* alpha-magnesium silver antimonide: DFT-r2SCAN volume 22.4 Å³ per atom [expt.: volume 22.27 Å³/atom (diffraction)]
* K2NaAlAs2 (Ibam), (010) surface: the study of adsorption in HSE06 (starting from r2SCAN+rVV10's structures) adsorption energy of C by HSE06 5.50 eV
* ScCu<sub>2</sub>YTe<sub>4</sub> (I-4): r2SCAN+rVV10 energy of formation -0.76 eV per atom
* Ca13Nb3Si8O36 (P1): DFT-r2SCAN energy of formation -3.25 eV per atom
* GaRh<sub>6</sub>Mn<sub>5</sub> (Cmmm): DFT-r2SCAN bulk modulus 182 GPa
* Pt<sub>2</sub>MgCaP<sub>2</sub> (Pmc2<sub>1</sub>), (1 0 2)-oriented surface: DFT-r2SCAN surface energy 1.10 J/m²
* PrB12 (Fm-3m), (311) surface: DFT-r2SCAN work function 4.24 eV
* alpha-copper(II) orthovanadate, (1 -1 0)-oriented surface: r2SCAN+U+rVV10 surface energy 0.77 J/m²
* CdCaO<sub>2</sub> (R-3m): r2SCAN+rVV10 volume 13.2 Å³ per atom
* Ga<sub>4</sub>Ni<sub>3</sub>Sr<sub>3</sub> (R3m): DFT-r2SCAN calculated band gap 0.00 eV
* TaLaCa<sub>2</sub>O<sub>6</sub> (Pc): r2SCAN+rVV10 shear modulus 69 GPa, Young's modulus 178 GPa
* La4Ir6O19 (I23), (100) surface: DFT-r2SCAN surface energy 1.51 J/m²
* LaRb<sub>4</sub>Sb<sub>3</sub>O<sub>8</sub> (P-3m1), non-spin-polarized: DFT-r2SCAN volume 21.2 Å³ per atom
* Ti<sub>4</sub>GeSi<sub>7</sub> (I2<sub>1</sub>2<sub>1</sub>2<sub>1</sub>): DFT-r2SCAN volume 14.2 Å³ per atom
* SnMgAsP (I2<sub>1</sub>2<sub>1</sub>2<sub>1</sub>), Ar interstitial: r2SCAN+rVV10, against HSE06's band edges defect's donor level, below the conduction-band bottom 1.39 eV, defect's deepest level, from the nearer band edge 0.32 eV
* GaZr<sub>3</sub>N (Cmcm), (0 1 0)-oriented surface: DFT-r2SCAN surface energy 2.18 J/m²
* BaKPS<sub>4</sub> (Pnma): an estimate of Ce³⁺'s light (PBEsol ΔSCF and a learned potential's force constants) estimated Stokes shift of Ce³⁺ 0.41 eV, estimated width of each of Ce³⁺'s two emission bands at 300 K 252 meV
* ZnPb<sub>2</sub>O<sub>2</sub>Cl<sub>2</sub> (C2/m): DFT-HSE06 calculated least direct gap 3.64 eV
* LN-type zinc metastannate: DFT-HSE06 calculated least direct gap 3.19 eV, calculated band gap with spin-orbit coupling 3.18 eV [expt.: band gap 3.4 eV]
* NbRuO<sub>4</sub> (C2/m): DFT-r2SCAN energy of formation -2.06 eV per atom
* gallium germanium telluride (R-3m): DFT-r2SCAN bulk modulus 24 GPa
* TlRbS<sub>4</sub> (P4/nbm), (1 0 3)-oriented surface: r2SCAN+rVV10 (remark: perhaps lowered by a distortion) surface energy 0.36 J/m²
* Al<sub>2</sub>CuRh<sub>3</sub> (P4/mmm): DFT-r2SCAN (remark: −0.67 eV and −0.82 eV on other faces) adsorption energy of H by r2SCAN -0.55 eV
* rhombohedral neodymium oxyfluoride (R-3m): optB86b-vdW volume 14.9 Å³ per atom [expt.: volume 14.74 Å³/atom (diffraction)]